According to MACE-MPA-0 (machine-learned potential), chalcopyrite AgInSe2 (space group I-42d) has a V/N of 29 Å³/atom. Experimentally, it has a volume of 27.27 Å³/atom (diffraction).

According to PET-OMat-S (machine-learned potential), AgScSSe (space group Cc) has a V/N of 26 Å³/atom.

According to DFT-r2SCAN, Dy₂IrNi (space group Fm3̄m, no. 225) (+1% uniaxial strain along [001]) has a net magnetization of 2.4 μ_B/atom.

At the DFT-PBEsol level, CrFe2B3 (space group Amm2) shows a density ρ of 6.823 g/cm^3, a mean NN distance of 1.957 angstrom, an a-axis length of 8.741 angstrom, a cell parameter along the b axis of 2.889 angstrom, a unit-cell parameter c of 7.560 angstrom and an average distance from the Fe site to its 7 nearest neighbors of 2.139 angstrom.

According to DFT-PBEsol, NaAgO₂ (space group C2/m, no. 12) (+3% shear strain between [010] and [100]) has a wavenumber of the lowest-lying optical phonon at the Brillouin zone centre (negative if imaginary) of 131.3 1/cm.

According to PET-MAD-S 1.6 (machine-learned potential), Cu₂HgSiS₄ (space group I4̄, no. 82) has an elastic tensor component C44 of 34.28 GPa.

At the DFT-PBEsol level, Pb₃HfZr₂O₉ (space group P3m1, no. 156) (+3% biaxial strain in the (0001) plane) shows a me* of 0.37 m_0.

According to MACE-MPA-0 (machine-learned potential), tetragonal WSi₂ (remark: without LO-TO splitting) has a highest Γ-point phonon frequency of 407 1/cm. In the lab, WSi2 (I4/mmm) shows a highest zone-centre phonon of 450 cm⁻¹ (film, Raman scattering).

At the SCAN level, TiSiO₄ (space group P3̄m1, no. 164) (on the lattice of GeSiO4) shows a harmonic mean of the directional hole effective masses of 1.159 m_0.

At the vdW-DF2 level, simple cubic Sn shows a D(E) averaged from about 0.4 eV below to about 0.4 eV above EF of 0.712 states/eV per atom.

According to DFT-PBEsol, Sr₂TiRuO₆ (space group I4/m, no. 87) (-1.5% uniaxial strain along [001]) has a D(E) averaged from about 0.2 eV below to about 0.2 eV above EF of 0.306 states/eV per atom, a spin polarization near EF of -38.93 %, a maximum site-projected spin moment of 1.275 μ_B, a strain energy of 2.506 meV/atom and a σ (uniaxial, tension positive) of -4.254 GPa.

According to DFT-r2SCAN, BaSrHf₂O₆ (space group P4/mmm, no. 123) (-1.5% biaxial strain in the (001) plane) has an a-axis length of 4.072 angstrom, a unit-cell parameter c of 8.330 angstrom, a density ρ of 8.149 g/cm^3, a mean NN distance of 2.214 angstrom, a smallest first-neighbour distance of oxygen of 2.036 angstrom and a d_max from O to its first coordination shell of 2.112 angstrom.

At the DFT-PBE level, ZrGe2N4 (space group R3m) (remark: doubtful) shows a harmonic mean of the directional hole effective masses of 1.278 m_0.

At the DFT-PBE level, TiWAl₂Co₂ (space group C222₁, no. 20) shows a V/N of 13 Å³/atom.

According to r2SCAN+rVV10, NbSSe (space group P3m1, no. 156) has a V/N of 21 Å³/atom.

According to PBE0@PBE, an atomically thin sheet of Sb₃GaSe₄Te₂ has a calculated min. direct gap of 1.545 eV.

According to HSE06@PBE, Sr3HfZr2O9 (space group P4/mmm) has a calculated bandgap of 5.3 eV.

According to DFT-r2SCAN, Tl₆SiGeF₁₄ (space group Cmmm, no. 65) (-1.2% biaxial strain in the (100) plane) has a V/N of 17 Å³/atom.

According to MACE-MPA-0 (machine-learned potential), LuScTa₂O₈ (space group P2, no. 3) (+1.6% biaxial strain in the (001) plane) has a strain energy of 5.044 meV/atom and a mean in-plane stress (negative in compression) of 4.019 GPa.

According to DFT-PBE, Cs₄SnS₄ (space group P4̄3m, no. 215) (+1.5% uniaxial strain along [110], other dimensions held) has a strain energy of 0.332 meV/atom and a σ (uniaxial, tension positive) of 0.234 GPa.

According to DFT-r2SCAN, LaBiAl₂O₆ (space group R32, no. 155) (+2% biaxial strain in the (0001) plane) has a strain component in the direction normal to (0001) of -0.911 %.

At the DFT (LDA) level, SrPd₂Ge₂ (space group I4/mmm, no. 139) (at 8 GPa) shows an a-axis length of 4.199 angstrom, a unit-cell parameter c of 9.996 angstrom, a density ρ of 8.398 g/cm^3, a mean NN distance of 2.603 angstrom and an average distance from the Ge site to its 5 nearest neighbors of 2.455 angstrom. Experiment gives SrPd2Ge2 (ThCr2Si2 type, I4/mmm) at ambient pressure a = 4.42, c = 10.104 Å (X-ray powder diffraction).

According to DFT-PBEsol, Ga2NP (space group Pmn21) has a wavenumber of the lowest-lying optical phonon at the Brillouin zone centre (negative if imaginary) of 61.04 1/cm.

At the MACE-MPA-0+D3(BJ) (machine-learned potential) level, Ga2AlAs3 (space group P-4m2) (P-4m2 order with 22% unlike pairs) shows a V/N of 23 Å³/atom.